Simulation summary

compound	space group	case	functional	remark	ΔHf [eV/atom]	experiment
Ta6FeC3S6	C2/m	-	GGA-PBEsol	-	-0.9	-
ScGa3Al3Sb7	R3m	-	r²SCAN	-	-0.3	-
Sn3Pb4SeTe6	C2/m	-	GGA-PBEsol	-	-0.3	-
Ba4AgAu2Bi	R3m	ordered R3m structure with 75% unlike-atom pairs	PET-OMat-S (machine-learned potential)	-	-0.6	-
LuFeSi	P4/nmm	-	r2SCAN+rVV10	-	-0.5	-
CuInGe2O6	R3	-	TM	doubtful: it includes the strain energy of another functional's geometry	-1.5	-
Nb3MoRu2	P4/mmm	-	GAM	-	-0.2	-
CsClF6	R-3m	-	LDA	-	-1.5	-
Li3BiSe4	I-42m	-	PET-OMat-S (machine-learned potential)	-	-0.7	-
FeIn4	Im-3m	-	HSE06	doubtful	0.1	-
MgSn2CdTe4	P2/m	-	WC	-	-0.4	-
BePb4S3Se2	I4/mmm	-	r²SCAN	-	-0.6	-
PbHfO3	P4mm	-	SevenNet-l3i5 (machine-learned potential)	-	-2.6	-
Cs3Ag3P2	R-3m	-	SevenNet-0 (machine-learned potential)	-	-0.3	-
Li2PbGeS3Se	Cc	-	HSE06	-	-0.9	-
CaMg2Hf9P3	P-3m1	-	MACE-MPA-0 (machine-learned potential)	-	-0.2	-
GdCr4C4	I4/m	-	vdW-DF2	doubtful: it includes the strain energy of another functional's geometry	-0.2	-
ScNiLiAl	F-43m	-	BLYP	-	-0.5	-
SrAuZnAs2	I-4m2	-	MS-B86bl	doubtful: it includes the strain energy of another functional's geometry	-0.5	-
Sr2Zn3Al5	P-4m2	-	LAK	doubtful: it includes the strain energy of another functional's geometry	-0.3	-
chalcopyrite MgSnSb2	-	-	GGA-PBEsol	-	-0.1	-
CoCu3Al	I4mm	-	SevenNet-l3i5 (machine-learned potential)	doubtful: it relaxed to a cell whose proportions differ from the given one's by over 8%	0.0	-
LiCu2TaSeS3	Imm2	-	r²SCAN	-	-0.9	-
YSn2	P6/mmm	-	r2SCAN-L	-	-0.3	YSn2 (Cmcm): formation enthalpy -0.6721 eV/atom (direct isoperibol calorimetry)